Task: estimate the r2SCAN result for TiRu₃Ga₃ in Cmcm.
Answer: shear elastic modulus 102 GPa and Young's modulus 262 GPa

Q: What does HSE06 give for YbBe11Se12 in P-31m?
A: The E_form is -0.5 eV/atom.

Q: What does HSE06 with spin-orbit coupling where it matters, averaged at 300 K, over all directions give for CH₃NH₃TlGe₂Cl₆ in P1 (carriers: holes)?
A: The average hole effective mass (HSE06) is 0.87 m_e.

Q: What does r2SCAN give for LaCrB₄ in Pbam?
A: The bulk modulus K is 178 GPa.

Task: estimate the r2SCAN result for the (112) surface of TlLaW2O8 in I-4.
Answer: surface formation energy 0.4 J m-2

Q: What does r2SCAN give for the (30-31) surface of HfCu3 in P63/mmc?
A: The surface formation energy is 1.8 J m-2.

Q: What does the study of doping limits (r2SCAN+rVV10, against HSE06's band edges) give for BiAuO₃ in Pnma?
A: The n-type pinning energy below the CBM is 0.40 eV and the p-type Fermi-level pinning energy above the valence-band maximum is -0.28 eV.

Q: What does r2SCAN+rVV10 give for the (100) surface plane of Ac₄Ga₂AsN₅ in C2/c (remark: about 0.6 eV more on a face of like energy)?
A: The semilocal ionisation potential IP = E_vac − EV is 2.79 eV and the semi-local DFT electron affinity (EA) is 1.63 eV.

Task: estimate the HSE06 result for CdZnGaAsS₂ in P3m1.
Answer: calculated Eg (direct) 1.58 eV

Task: estimate the evGW0 result for TlBa2LaHf4O12 in Pm.
Answer: calculated band gap 5.3 eV

Q: What does r2SCAN give for HfW₇ in Im-3m?
A: The shear elastic modulus is 130 GPa and the Young's modulus is 340 GPa.

Q: What does DD-r2SCANH with spin-orbit coupling give for NaAgF₂ in R-3m?
A: The calculated band gap is 5.7 eV.

Q: What does r2SCAN+U give for Cu₃TiO₄ in P2/m?
A: The largest local moment is 0.69 μB, the μ_0M_s is 0.00 T and the energy gain of the FM state over the most stable alternative spin configuration is -2 meV per magnetic atom.

Task: estimate the r2SCAN result for Ta4Pd in Fmmm.
Answer: theoretical density 15.91 g/cm3, E_hull (compound itself excluded from the hull) 44 meV/atom, cohesion energy 7.31 eV/atom and D(EF) 0.95 per eV per atom

Task: estimate the r2SCAN result for the (116) surface plane of ZnCN₂ in I-42d.
Answer: surface formation energy 0.5 J m-2

Q: What does LDA give for AlN in P4₂/mnm?
A: The calculated Eg (direct) is 4.01 eV.
Experimentally, AlN (F-43m) has a smallest direct gap of 5.93 eV (film, spectroscopic ellipsometry).

Q: What does r2SCAN+D4 give for V₂O₅ in P4/n?
A: The magnetization M is 0.0 μB/atom.

Task: estimate the r2SCAN+U result for HgFe₁₆Ge₇O₃₂ in Cm.
Answer: atomic volume 11 Å³ per atom

Q: What does r2SCAN give for IrPd6Au2Zn9 in Cmmm?
A: The magnetization M is 0.0 μB/atom.

Q: What does r2SCAN give for MnSi₁₅N₃₂ in R-3 (remark: the magnetic order is undecided)?
A: The largest local moment is 2.59 μB, the μ_0M_s is 0.10 T and the energy gain of the FM state over the most stable alternative spin configuration is -0.4 meV per magnetic atom.

Q: What does the study of a defect (r2SCAN+rVV10, against HSE06's band edges) give for H in an interstitial position (Hᵢ) in Sn₂SeS in P2₁/m?
A: The formation energy of the defect with the Fermi level at mid-gap, under growth conditions that favour it is 1.54 eV.

Q: What does r2SCAN+rVV10 give for the (100) surface plane of BiGa₃O₆F₂ in Cmmm?
A: The semilocal ionisation potential IP = E_vac − EV is 8.00 eV and the semi-local DFT electron affinity (EA) is 7.05 eV.

Task: estimate the r2SCAN result for TiSi2N4 in P21/m.
Answer: magnetization M 0.0 μB/atom

Task: estimate the r2SCAN result for Sr₂InRuO₆ in P2₁/c.
Answer: largest local moment 1.59 μB, μ_0M_s 0.00 T and energy gain of the FM state over the most stable alternative spin configuration -15 meV per magnetic atom